Crystal  Symmetry  Case  experimental value  Functional  Remark  Result
WZrC2  No. 187  +2.4% axial strain in the [1-100] direction  -  LAK  -  density of states within about 0.2 eV of the Fermi level 0.549 states/eV per atom; mean Fermi velocity 3.103 10⁵ m/s
WTiLiO5  No. 38  -1.5% axial strain in the [001] direction  -  DFT-PBEsol  -  longest distance from O to its first shell of neighbours 2.136 Å; mean transverse strain 0.424 %
BiAgPCl  -  nanosheet, ε_biax = -1% in plane  -  DFT-PBEsol  -  lowest optical phonon at the zone centre (negative if imaginary) 45.49 cm⁻¹
KLaSn2O6  P4/mmm  -  -  r2SCAN+D3(BJ)  doubtful  hole mass (harmonic mean over directions) 2.056 m_e
Cd4Zn2S5Te  P3m1  -  -  r2SCAN+D3(BJ)  -  energy of formation -0.8 eV per atom
SnZrBa2O6  No. 123  8 GPa, relaxed from P4/mmm  BaZr0.5Sn0.5O3 (alloy, Pm-3m) at ambient pressure: band gap 4.2 eV (UV-vis diffuse reflectance at room temperature)  HSE06@PBE  -  computed band gap 5.8 eV
MnSe  No. 194  -  MnSe (Fm-3m): formation enthalpy -37 kcal/mol, or -0.802 eV/atom (298 K)  DFT-r2SCAN  doubtful: it includes the strain energy of another functional's geometry  energy of formation -0.9 eV per atom
PdCuSn2  Pnnm  -  -  RPBE  -  volume 21 Å³ per atom